crystal  symmetry  system  functional  remark  result  expt.
Na3AsSe3  P213  +2.4% biaxial strain in the (001) plane  mBJ  -  calculated band gap 2.75 eV  -
SnZnAgMg  F-43m  -  PET-OMAD-S (machine-learned potential)  -  lowest optical phonon at the zone centre (negative if imaginary) 78.68 cm⁻¹  -
HfMoP2  P-3m1  +3.6% axial strain along [11-20] at fixed cross-section  optB88-vdW  -  density of states within about 0.2 eV of the Fermi level 0.480 states/eV per atom; energy relative to the unstrained cell 14.99 meV/atom; uniaxial stress, positive in tension 7.776 GPa  -
Cu2NiCo  Imm2  uniaxial [001] strain of +1.5%  EAM (force field)  -  volume 11.6 Å³ per atom  -
CdCs2S2O6  R-3m  -  MACE-MPA-0+D3(BJ) (machine-learned potential)  -  volume 18.3 Å³ per atom  -
ZrHfAs3Se  P4mm  -  LDA  -  density of states within about 0.2 eV of the Fermi level 0.192 states/eV per atom; shear modulus (Hill average) 68.96 GPa; Young's modulus (Hill average) 175.4 GPa; elastic constant C11 193.0 GPa; elastic constant C12 112.3 GPa; elastic constant C13 72.82 GPa  -
ordered Cd0.5Zn0.5Te  P-4m2  -  LDA  -  lowest optical phonon at the zone centre (negative if imaginary) 35.62 cm⁻¹  -
Nb2HfSnS8  P3m1  -  r²SCAN+D3(BJ)-ATM  -  volume 21.2 Å³ per atom  -
cubic Sc2O3  Ia-3  -  PBEsol  without LO-TO splitting  top optical phonon 655 cm⁻¹  highest zone-centre phonon 669 cm⁻¹ (powder, Raman)
In7Au4Sb  Amm2  uniaxial [010] strain of -3%  vdW-DF2  doubtful  density of states within about 0.4 eV of the Fermi level 0.316 states/eV per atom  -
LaLuO3  P3m1  +0.75% uniaxial strain along [11-20]  PBE  -  volume 14.9 Å³ per atom  -
Mg3ZnO4  P3m1  +1.5% biaxial strain in the (11-20) plane  PBEsol  -  hole mass (harmonic mean over directions) 1.006 m_e; energy relative to the unstrained cell 2.667 meV/atom; mean in-plane stress, positive in tension 2.574 GPa  -
In2BAs3  P3m1  +1% axial strain along [0001] at fixed cross-section  PBEsol  -  density of states within about 0.2 eV of the Fermi level 0.069 states/eV per atom; energy relative to the unstrained cell 0.945 meV/atom; uniaxial stress, positive in tension 1.549 GPa  -
WIrO5  Amm2  -0.8% (001) biaxial strain  rSCAN  -  calculated band gap 0.00 eV  -
V2S3Se  P-6m2  +1.5% biaxial strain in the (0001) plane  PBE+D3(BJ)  -  net moment 0.27 μB per atom  -
OsMg2H6  Fm-3m  -  optB88-vdW  -  volume 8.3 Å³ per atom  -